Calculated properties

* AuBiNb2O6 (Pmm2), under biaxial strain of -4.5% in the (100) plane, other dimensions fixed: DFT-PBEsol mean distance to the closest neighbouring atom 2.028 Å, shortest Au nearest-neighbour distance 2.587 Å, longest Au–X distance (X = first-shell neighbor) 3.199 Å
* wurtzite GaP (P63mc): DFT-PBEsol (remark: without LO-TO splitting) highest-frequency Γ mode without LO–TO splitting 366 cm^-1 [measured: GaP (zinc blende, F-43m): highest zone-centre phonon = 367 cm⁻¹ (Raman spectroscopy)]
* SC16 aluminum arsenide: DFT-PBEsol mass per unit volume 4.039 g cm⁻³, mean distance to the closest neighbouring atom 2.428 Å, cell length a 6.946 Å, Al-site bond length averaged over the 4 nearest neighbours 2.485 Å [measured: AlAs (phase not stated): density = 3760 kg/m³ (4 K)]
* La2CdTe4 (I-42d): DFT-PBE mean atomic volume 32.6 Å³/atom
* MgLa6Al (P4/mmm), +1% uniaxial strain along [001]: PW91 mean density of states in a window of roughly ±0.2 eV centred on EF 1.298 states/eV per atom
* NbMoS2Se2 (P-6m2): PBE+D3(BJ) mean density of states in a window of roughly ±0.2 eV centred on EF 0.496 states/eV per atom
* CaMn2PAs (P3m1): MACE-MPA-0 (machine-learned potential) ΔHf -0.61 eV atom⁻¹
* Sr3VIr2O9 (P63/mmc): PBE+U cell length a 5.590 Å, length of lattice vector c 14.19 Å